- In2Al2GaAs5 (C2): PET-MAD-S 1.6 (machine-learned potential) atomic volume 24.9 Å³/atom
- Pd: LAK atomic volume 16.3 Å³/atom; vs experiment: volume 14.71 Å³/atom (diffraction)
- TaNbO5 (Pmc21): DFT-PBEsol atomic volume 17.3 Å³/atom
- CsRbBr2 (P4/mmm): PBE+D3(BJ) atomic volume 37.2 Å³/atom
- Cd2SSe (R-3m): PET-OMat-S (machine-learned potential) atomic volume 22.3 Å³/atom
- SnGeSb4Te8 (Cm): rVV10 atomic volume 33.6 Å³/atom
- rhombohedral GaInN2 (R-3m): DFT-PBE atomic volume 11.4 Å³/atom
- ZrHf5N6 (C2/m): PET-MAD-S 1.6 (machine-learned potential) atomic volume 11.7 Å³/atom
- monoclinic In5As3Sb2 (Cm): PBEsol+D3(BJ) atomic volume 30.2 Å³/atom
- FeCoNi (Imm2): EAM (force field) atomic volume 11.2 Å³/atom
- Zn2SO (P3m1): DFT-PBEsol atomic volume 15.3 Å³/atom
- BaCaPd4As4 (I4/mmm): MACE-MPA-0 (machine-learned potential) atomic volume 20.7 Å³/atom
- GaSb: DFT-PBEsol atomic volume 28.6 Å³/atom
- monoclinic LuTaO4 (C2/m): SevenNet-0 (machine-learned potential) atomic volume 15.0 Å³/atom; vs experiment: LuTaO4 (P2/c): volume 11.92 Å³/atom (diffraction)
- Nb (Im-3m): DFT-PBEsol atomic volume 17.5 Å³/atom; vs experiment: volume 18.07 Å³/atom (diffraction)
- GeSiO4 (C2221): DFT-PBE atomic volume 15.2 Å³/atom
- monoclinic HfWN2O2 (Pc): PET-OMat-S (machine-learned potential) atomic volume 11.1 Å³/atom
- tetragonal SrCaZrRuO6 (I-4): DFT-PBEsol atomic volume 12.4 Å³/atom
- CdZnTe2 (R3m): PET-OMAD-S (machine-learned potential) atomic volume 31.1 Å³/atom
- SnCSi6 (P-42m): PET-OMAD-S (machine-learned potential) atomic volume 18.5 Å³/atom
- orthorhombic Al3InPAs3 (Pmm2): DFT-PBE atomic volume 24.2 Å³/atom
- monoclinic CrMnB8 (C2/m): DFT-PBE atomic volume 7.4 Å³/atom
- Li2ZnGeO4 (C2/m): MACE-MPA-0 (machine-learned potential) atomic volume 9.3 Å³/atom
- orthorhombic Ti2GeO6 (C222): DFT-PBE atomic volume 19.2 Å³/atom